Calculated properties

SnGeTe₂ (space group Pm) | DFT-LDA | compression modulus 39 GPa
Sn₂GeSiN₄ (space group Cm) | PET-OMat-S (machine-learned potential) | compression modulus 111 GPa
Mg₃SeTe₂ (space group Imm2) | DFT (PBEsol) | compression modulus 40 GPa
InTe (space group P6₃/mmc), at the lattice parameters of InSe | DFT-LDA | compression modulus 67 GPa; vs expt.: InTe (I4/mcm): bulk modulus = 28.7 GPa (high-pressure diffraction)